Computed values

## Ca2ScNbO6 [P4/mmm, No. 123]
PBE results
remark: doubtful
mean electron effective mass: 0.43 m_e

## Na2AuP [Cmcm, No. 63]
PBE results
computed band gap: 0.34 eV

## InBC [P63/mmc, No. 194]
PBEsol results
density of states within about 0.2 eV of the Fermi level: 0.258 states/eV per atom

## MgCoO2 [R-3m, No. 166]
vdW-DF2 results
computed band gap: 0.00 eV

## Na5LiSe6 [P-62m, No. 189], -1.6% uniaxial strain along [001]
LDA results
density of states within about 0.4 eV of the Fermi level: 0.317 states/eV per atom

## Hf3TiAl2C2 [P-3m1, No. 164], +1.5% biaxial strain in the (0001) plane
rSCAN results
density of states within about 0.4 eV of the Fermi level: 0.308 states/eV per atom

## rhombohedral molybdenum disulfide, +0.75% biaxial strain in the (0001) plane
LDA results
energy relative to the unstrained cell: 1.532 meV/atom
mean in-plane stress, positive in tension: 2.170 GPa

## alpha-tantalum hemicarbide
PET-OMat-S (machine-learned potential) results
volume: 13.9 Å³/atom
experimental value: volume 13.77 Å³/atom (293 K, diffraction)

## Ge2P2Te5 [P-3m1, No. 164]
rev-vdW-DF2 results
volume: 26.3 Å³/atom

## Hf2TiCN2 [Pm, No. 6]
PET-MAD-S 1.6 (machine-learned potential) results
lowest optical phonon at the zone centre (negative if imaginary): 105.8 cm⁻¹

## Pd2Au3Cu2Si3 [P2/m, No. 10], -0.8% uniaxial strain along [010]
PBEsol results
lattice constant a: 5.859 Å
lattice constant b: 2.814 Å
lattice constant c: 9.495 Å
density: 11.12 g/cm³
mean distance to the nearest neighbour: 2.460 Å
shortest distance from Cu to its first shell of neighbours: 2.371 Å

## Al6Se5S, 2D form, +0.5% biaxial strain in its plane
HSEsol results
ionization energy: 6.50 eV